Calculated properties

crystal, symmetry, system, functional, remark, result, experimental value
orthorhombic PtPdAuIn, Pmm2, "(110) facet, 7.1-Å-thick slab", vdW-DF2, -, density of states within about 0.2 eV of the Fermi level 0.340 states/eV per atom, -
Nb2AlC MAX phase, P63/mmc, "Mo substituting for Nb, 1 in 16", PBE, -, density of states within about 0.4 eV of the Fermi level 0.380 states/eV per atom, -
monoclinic CSi4, C2/m, "P-on-Si substitution (PSi) (site 1 of 4), doped with 12.5% phosphorus", PBE, -, lattice constant a 7.112 Å; lattice constant b 2.542 Å; lattice constant c 16.07 Å; mean distance from the doped site to its nearest neighbour 1.825 Å; change in volume per atom 1.190 %, -
hexagonal HfTiN2, P-6m2, "(11-20) facet, 4.5-Å-thick slab", LDA, -, surface energy 3.14 J/m², -
monoclinic SiGe, C2/m, "(001) facet, hydrogen-terminated film, 20.1 Å thick", PBEsol, -, calculated smallest direct gap 0.892 eV, -
Cu2Al3, P-3m1, "(0001) surface, 5.1 Å film", PBE, "doubtful: the k-mesh, or the interpolation on it, may be too coarse", density of states within about 0.2 eV of the Fermi level 0.354 states/eV per atom, -
monoclinic CuAl6, C2/m, "(100) facet, 16.8-Å-thick slab", EAM (force field), -, surface energy 0.95 J/m², -
wurtzite MgO, P63mc, -, PBEsol, -, calculated smallest direct gap 3.418 eV, "MgO (Fm-3m): band gap 7.67 eV (ground-state structure, not zinc-blende; at Γ)"
tetragonal GaAl4P5, I-4, "(100) facet, 13.1-Å-thick slab", HSE06@PBE, -, calculated smallest direct gap 1.692 eV, -
zinc-blende GaAs, F-43m, "(110) surface, 16.0 Å film", HSE06@PBE, -, ionization potential 5.25 eV, "ionisation energy 5.48 eV (single crystal, (110) face, 1x1 surface)"
trigonal hafnium(IV) telluride, P-3m1, -, LDA, -, density of states within about 0.2 eV of the Fermi level 0.307 states/eV per atom; mean Fermi velocity 5.194 10⁵ m/s, -
Al5P2As2Sb, Imm2, -, HSE06, -, calculated band gap 1.65 eV, -
TlI, Cmcm, "sheet, 1 layer", rev-vdW-DF2, -, ionization potential 5.38 eV, TlI (Cmcm): ionisation energy 5.6 eV (photoelectric emission)
tetragonal Pb2SSe, P4/mmm, -, r2SCAN, -, calculated smallest direct gap 0.426 eV, "PbS0.5Se0.5 (alloy, Fm-3m): band gap 0.33 eV (300 K)"
NbTiO4, I-4m2, "(100) surface, 3.9 Å film", PBE, -, mean distance to the nearest neighbour 1.882 Å; distance between the film's outermost nuclei 2.343 Å; shortest distance between two atoms 1.813 Å, -
HfTiS2Se2, -, free-standing 2D crystal, r2SCAN, -, ionization potential 5.89 eV, -